trigonal MgSnCl₆ (P312, no. 149) by r2SCAN+rVV10 -> volume per atom 25.4 Å^3/atom
Th4Rh4PbSn (Pmmm) by DFT-r2SCAN -> volume per atom 22.9 Å^3/atom
La3Sn (I4/mmm) by DFT-PBE -> volume per atom 32.2 Å^3/atom [lab value: La3Sn (Pm-3m): volume 33.65 Å³/atom (diffraction)]
3R-MoSe2 (R3m) by optB86b-vdW -> volume per atom 20.5 Å^3/atom
trigonal NiPdBi₂ (P-3m1, no. 164) by DFT-r2SCAN -> volume per atom 20.9 Å^3/atom
ZnBeO2 (Pmc21) by r2SCAN+rVV10 -> volume per atom 9.0 Å^3/atom
orthorhombic KI (Cmcm, no. 63) by r2SCAN+rVV10 -> volume per atom 40.3 Å^3/atom [lab value: KI (Fm-3m): volume 44.09 Å³/atom (diffraction)]
trigonal LiSc₂CCl₂ (P-3m1, no. 164) by DFT-r2SCAN -> volume per atom 15.9 Å^3/atom
orthorhombic Tm₃Cu₄Ge₄ (Immm, no. 71) by DFT-r2SCAN -> volume per atom 16.9 Å^3/atom [lab value: volume 17.05 Å³/atom (diffraction)]
monoclinic KLiMoO₄ (Cc, no. 9) by DFT-r2SCAN -> volume per atom 16.5 Å^3/atom
tetragonal LaGa₂ (P4/nmm, no. 129) by DFT-PBE -> volume per atom 24.3 Å^3/atom [lab value: LaGa2 (P6/mmm): volume 23.72 Å³/atom (293 K, diffraction)]
PdPtCu (I4mm) by DFT-r2SCAN -> volume per atom 13.9 Å^3/atom